Computed values

| Crystal | Symmetry | System | Theory | Remark | Cell volume per atom [Å³/atom] | measured |
|---|---|---|---|---|---|---|
| FeVO4 | Cmcm | - | r²SCAN | not the ground state | 11.9 | volume = 11.86 Å³/atom (diffraction) |
| NbTiHf2N4 | R3m, No. 160 | - | PBEsol | - | 10.6 | - |
| Cd2SSe | R3m, No. 160 | at 3 GPa | PBE | - | 26.4 | - |
| NbWCdKO6 | F-43m, No. 216 | - | PET-OMat-S (machine-learned potential) | - | 13.2 | - |
| Ta2O5 (tantala) | Pmmn, No. 59 | under biaxial strain of +0.75% in the (001) plane | PBEsol | - | 13.9 | unstrained Ta2O5 (Pmmm): volume = 12.73 Å³/atom (diffraction) |
| VTi3O8 | Cmmm, No. 65 | - | PBEsol | - | 10.2 | - |
| CdI2-type MgI2 | P-3m1 | - | PBE+D3(BJ)+SOC | - | 33.6 | volume = 34.18 Å³/atom (150 K, diffraction) |
| C15 HfNi2 | Fd-3m | - | r²SCAN | - | 13.4 | volume = 13.72 Å³/atom (diffraction) |
| TiZrSi4 | F222, No. 22 | +2% axial strain in the [001] direction | PBEsol | - | 15.3 | - |
| TiZrSr2O6 | I4/m, No. 87 | - | PBEsol | - | 12.8 | - |
| SnGe7Pb4 | P3m1, No. 156 | - | PBEsol | - | 29.3 | - |
| Sn2Si3Ge5 | I-4m2, No. 119 | - | GFN1-xTB (tight binding) | - | 24.8 | - |
| SiC (silicon carbide) | R3m, No. 160 | - | optB88-vdW | - | 15.5 | SiC (P3m1): volume = 10.33 Å³/atom (diffraction) |
| AlGaP2 | P-4m2, No. 115 | - | PET-MAD-S 1.6 (machine-learned potential) | - | 20.4 | - |
| PtSTe | Cm | - | PBEsol | - | 21.3 | - |
| hexagonal lanthanum bromide | - | under biaxial strain of +1.2% in the (0001) plane | vdW-DF2 | - | 34.4 | unstrained LaBr3 (P63/m): volume = 30.98 Å³/atom (diffraction) |
| Sn3TiO8 | Immm, No. 71 | -1.5% axial strain in the [100] direction | rigid-ion Morse (force field) | - | 11.5 | - |
| SnTaTe4 | P-6m2 | - | rev-vdW-DF2 | - | 29.2 | - |
| AlGaN2 | Cm, No. 8 | Cm-ordered, unlike-pair fraction 44% | PBE | - | 11.2 | - |
| ZnMg | Fd-3m, No. 227 | - | PBEsol | - | 17.1 | - |
| ZrNb3CN3 | Pm, No. 6 | under biaxial strain of +1.2% in the (001) plane | CHGNet 0.3.0 (machine-learned potential) | - | 11.5 | - |
| Pt2Ti2SiGe | P-4m2, No. 115 | - | PET-OMAD-S (machine-learned potential) | - | 16.9 | - |
| GeSi5N8 | Pm, No. 6 | -3% axial strain in the [010] direction | PBE | - | 10.7 | - |
| Fe3Co2Pd5 | C2/m | - | SevenNet-l3i5 (machine-learned potential) | - | 13.7 | - |